Crystal, Space group, Case, Functional, Remark, Result, measured
TiW5Si4 (titanium tungsten silicide), No. 123, -, HSE06, -, density of states within about 0.2 eV of the Fermi level 0.567 states/eV per atom, -
Mg2CaBN3, P63/mmc, -1.5% biaxial strain in the (0001) plane, LAK, -, volume 14.2 Å³/atom, -
TaSe2, R-3m, -, LDA, -, volume 21.1 Å³/atom, TaSe2 (P63/mmc): volume = 21.67 Å³/atom (diffraction)
Sn3PtO8 (tin platinum oxide), No. 71, -, PBEsol, -, longitudinal speed of sound in a polycrystal 6.345 km/s; transverse speed of sound in a polycrystal 3.259 km/s; elastic Debye temperature 476.5 K, -
TaAg2AsO6, No. 2, using the Ag2VAsO6 cell parameters, r²SCAN, without LO-TO splitting, highest zone-center phonon 945 cm-1, -
InGaTe2 (indium gallium telluride), No. 166, -, r²SCAN, -, resistivity from phonons at 300 K (in the basal plane) 26.85 μΩ cm; resistivity from phonons at 300 K (along c) 28.23 μΩ cm; electron-phonon coupling constant λ 0.765; electrons' mean free path at 300 K 5.081 nm, -
Ag2HfI6 (silver hafnium iodide), No. 148, -, r²SCAN, -, hole mass (harmonic mean over directions) 0.817 m_e, -
Ag3SF, No. 146, -, r²SCAN, -, hole mass (harmonic mean over directions) 1.049 m_e, -